DFT results

formula; space group; case; method; remark; result; lab value
6H-SiC; P63mc; started as P63mc (form 2); SevenNet-l3i5 (machine-learned potential); -; E_form -0.27 eV per atom; formation enthalpy = -65.2 kJ/mol, or -0.338 eV/atom (6H, 298 K)
TiPtNiZn; I-4m2, No. 119; -; r2SCAN; -; "cell parameter a 3.856 angstrom; c-axis length 7.294 angstrom; ρ 11.24 g/cm3; mean nearest-neighbor separation 2.654 angstrom"; -
Ca3SiN3; R-3, No. 148; lattice parameters set to Sr3SiN3 values; TASK; -; theoretical direct band gap 1.569 eV; -
IrNi2Sn; P4/mmm, No. 123; -; RPA@r2SCAN; doubtful: it includes the strain energy of another functional's geometry; E_form -0.18 eV per atom; -
Hf8NiCu3; P4/mmm, No. 123; -; PET-OMat-S (machine-learned potential); -; min. optical phonon freq. at Γ (imag. as negative) 32.68 1/cm; -
Ag4TeS5; I4/m; at 2.5 GPa; r2SCAN; -; volume change -3.122 %; -
V2CrMn; Fm-3m; -; MACE-MPA-0 (machine-learned potential); -; E_form -0.20 eV per atom; -
SiF4; C2/c; -; PET-OMAD-S+D3(BJ) (machine-learned potential); doubtful: it relaxed to a cell whose proportions differ from the given one's by over 8%; mean atomic volume 15.0 A^3/atom; SiF4 (I-43m): volume = 15.83 Å³/atom (diffraction)
palmierite-type Ba3V2O8; -; +1% axial strain along [1-100] at fixed cross-section; PBEsol; -; "absorption edge at α = 10 μm⁻¹ 3.938 eV; reflectivity at 589 nm 14.99 %; RI at 589 nm 2.264; extinction coefficient at 589 nm 0.000; RI at 193 nm 2.506; extinction coefficient at 193 nm 1.088"; -
Pb2MnWO6; P2_1/c, No. 14; -; CHGNet 0.3.0 (machine-learned potential); not the ground state; mean atomic volume 13.8 A^3/atom; -
In2GeSTe2; P3m1, No. 156; -; PET-MAD-S 1.6 (machine-learned potential); -; "second-order elastic constant C44 21.08 GPa; VRH Poisson's ratio 0.257; polycrystalline longitudinal sound velocity 2.993 km/s; polycrystalline shear wave velocity 1.711 km/s; Debye characteristic temperature from elastic data 187.9 K"; -
V4CuTe8; F-43m, No. 216; -; HSE03; -; theoretical E_g 0.00 eV; -
Pb4TiRuO8; Cmmm, No. 65; -; LAK; doubtful: it includes the strain energy of another functional's geometry; E_form -1.78 eV per atom; -
La2Hf2O5Se2; I4/mmm, No. 139; (001)-plane biaxial strain: +0.75%; r2SCAN; -; "m_h* (harmonic average over directions) 0.593 m_0; total energy per atom referenced to zero strain 1.319 meV/atom; average in-plane stress (tensile positive) 1.621 GPa"; -
TaCo3B2; P6/mmm, No. 191; -; PBEsol+DMFT; -; "largest paramagnetic-state d-shell local moment at long times 0.091 μ_B; max. instantaneous d moment 1.408 μ_B; quasi-particle mass in units of the bare band mass 1.202"; -
BeMg3S2Te2; R3m, No. 160; -; r2SCAN; -; electron effective mass 0.27 m_0; -